Calculated properties

We ran vdW-DF-cx on BaPt₂As₂ (I4/mmm) and found that its density of states within about 0.4 eV of the Fermi energy is 0.458 states/eV per atom.
We ran AM05 on the neutral point defect W_Nb in NbWTi₂C₄ (R3̄m) (32 atoms per supercell) and found that its density of states within about 0.4 eV of the Fermi energy is 0.348 states/eV per atom.
When ScTaNi4Ga2 (Amm2) is calculated with DFT (PBEsol), the density of states within about 0.4 eV of the Fermi energy is 0.599 states/eV per atom.
We ran r2SCAN meta-GGA on the neutral point defect Va_V (site 4 of 5) in V₁₁Mo (Immm) (24 atoms per supercell) and found that its density of states within about 0.4 eV of the Fermi energy is 1.429 states/eV per atom.
We ran r2SCAN+SOC on RhHg₂ (P4/mmm) and found that its density of states within about 0.4 eV of the Fermi energy is 0.388 states/eV per atom.
We ran HSE06 hybrid DFT on the point defect Hf_Zr in Zr₂N₂Te (P3̄m1) (1 in every 12 substituted) and found that its density of states within about 0.4 eV of the Fermi energy is 0.078 states/eV per atom.
When the point defect Zr_Y in Y₂Fe₃Al (R3̄m) (1 in every 8 substituted) is calculated with r2SCAN meta-GGA, the density of states within about 0.4 eV of the Fermi energy is 0.902 states/eV per atom, the spin polarisation in the vicinity of the Fermi level is -37.19 %, the total spin magnetic moment of the cell is 18 Bohr magnetons and the maximum local spin moment is 2.164 Bohr magnetons.
We ran MS1 on the neutral point defect Pᵢ in Ag₈P (I4/mmm) (27 atoms per supercell) and found that its density of states within about 0.4 eV of the Fermi energy is 0.266 states/eV per atom.
When Hf₃S₄Te₂ (C2/m) is calculated with HISS (remark: doubtful: the average over energy may be far from the value at the Fermi level itself, and can even change the other way), the density of states within about 0.4 eV of the Fermi energy is 0.049 states/eV per atom.
When Ti₂GaN MAX phase is calculated with MS0, the density of states within about 0.4 eV of the Fermi energy is 0.402 states/eV per atom.
We ran r2SCAN+SOC on the neutral point defect Sn_Ga in Zr₄GaSnC₂ (P6̄m2) (32 atoms per supercell) and found that its density of states within about 0.4 eV of the Fermi energy is 0.309 states/eV per atom.
When the neutral point defect In_Ta in TaFe₄In (F4̄3m) (24 atoms per supercell) is calculated with HSE06 hybrid DFT, the density of states within about 0.4 eV of the Fermi energy is 0.497 states/eV per atom, the spin polarisation in the vicinity of the Fermi level is -38.74 %, the total spin magnetic moment of the cell is 39.94 Bohr magnetons and the maximum local spin moment is 2.939 Bohr magnetons.
We ran r2SCAN meta-GGA on the neutral point defect Vac_Zr (8-fold site) in ScZr₃Sn₂ (P4̄m2) (24 atoms per supercell) and found that its density of states within about 0.4 eV of the Fermi energy is 0.831 states/eV per atom.
When the neutral point defect Vac_Al in Mg₃CuAl₃Ge₂ (P31m) (27 atoms per supercell) is calculated with HSE06 hybrid DFT, the density of states within about 0.4 eV of the Fermi energy is 0.224 states/eV per atom.
We ran HSE06 hybrid DFT on the point defect Fe_Mo in MgMoIr₂ (P4/mmm) (1 in every 8 substituted) and found that its density of states within about 0.4 eV of the Fermi energy is 0.382 states/eV per atom, its spin polarisation in the vicinity of the Fermi level is -1.20 %, its total spin magnetic moment of the cell is 3.126 Bohr magnetons and its maximum local spin moment is 3.585 Bohr magnetons.
When the point defect Au_Ag in AgCu₆ (I4/mmm) (1 in every 5 substituted) is calculated with DFT (PBEsol), the density of states within about 0.4 eV of the Fermi energy is 0.293 states/eV per atom.
When Ti₅C₄O (R3̄m) is calculated with DFT-LDA, the density of states within about 0.4 eV of the Fermi energy is 0.387 states/eV per atom.
We ran r2SCAN+rVV10 on the neutral point defect Vac_N (site 2 of 3) in ordered Zr₀.₁₂₅Ti₀.₈₇₅N (Cmmm) (32 atoms per supercell) and found that its density of states within about 0.4 eV of the Fermi energy is 0.414 states/eV per atom.
When the point defect O_N (next to 4 Hf, 1 Mo and 1 Ti) in Hf₂TiMoN₂ (Amm2) (1 in every 8 substituted) is calculated with optB88-vdW, the density of states within about 0.4 eV of the Fermi energy is 0.578 states/eV per atom.
We ran HSE06 hybrid DFT on γ′-Ni3Al (Pm-3m) and found that its density of states within about 0.4 eV of the Fermi energy is 0.234 states/eV per atom, its spin polarisation in the vicinity of the Fermi level is 2.04 % and its maximum local spin moment is 0.519 Bohr magnetons. When it is measured, the ordered moment is 0.075 μB (cubic Cu3Au type (L1_2), for Ni, magnetisation).
When Ti4H3F5 (P-43m) is calculated with r2SCAN meta-GGA, the density of states within about 0.4 eV of the Fermi energy is 0.702 states/eV per atom.
When the point defect Sn_Ge in Ti₄Co₇Ge₆ (Im3̄m) (1 in every 12 substituted) is calculated with vdW-DF2, the density of states within about 0.4 eV of the Fermi energy is 0.825 states/eV per atom.
When the point defect Al_B in La₂RhNiB₂N₂ (P4̄m2) (12.5% Al doping) is calculated with r2SCAN meta-GGA, the density of states within about 0.4 eV of the Fermi energy is 0.306 states/eV per atom.
We ran OFR2 on Y4Zn3Ga (R-3m) and found that its density of states within about 0.4 eV of the Fermi energy is 0.764 states/eV per atom.
We ran DFT-LDA on Co₄In₄Sn₂BiSb (Pm) and found that its density of states within about 0.4 eV of the Fermi energy is 0.765 states/eV per atom.
When Hf substituting for Zr in Sc2ZrS3 (P63/mmc) (1 in 6) is calculated with r2SCAN+SOC, the density of states within about 0.4 eV of the Fermi energy is 0.429 states/eV per atom.
When Ge substituting for Al (site 2 of 2) in AgCu15Al4 (P4/mmm) (25% Ge) is calculated with SCAN+rVV10, the density of states within about 0.4 eV of the Fermi energy is 0.282 states/eV per atom.
We ran r2SCAN meta-GGA on the point defect O_N (next to 2 Hf and 4 Ti) in HfTi₃C₂N₂ (Pmmm) (12.5% O doping) and found that its density of states within about 0.4 eV of the Fermi energy is 0.273 states/eV per atom.
We ran AM05 on TcPtO4 (P21/c) and found that its density of states within about 0.4 eV of the Fermi energy is 0.535 states/eV per atom.
When Ta₅GaB₂ (Fmmm) is calculated with DFT-LDA, the density of states within about 0.4 eV of the Fermi energy is 0.474 states/eV per atom.
We ran r2SCAN+SOC on AuCu₆Sn₅ (Pm) and found that its density of states within about 0.4 eV of the Fermi energy is 0.352 states/eV per atom.
We ran HSE06 hybrid DFT on Zr substituting for Hf in Hf4Mn (I4/m) (1 in 20) and found that its density of states within about 0.4 eV of the Fermi energy is 0.680 states/eV per atom.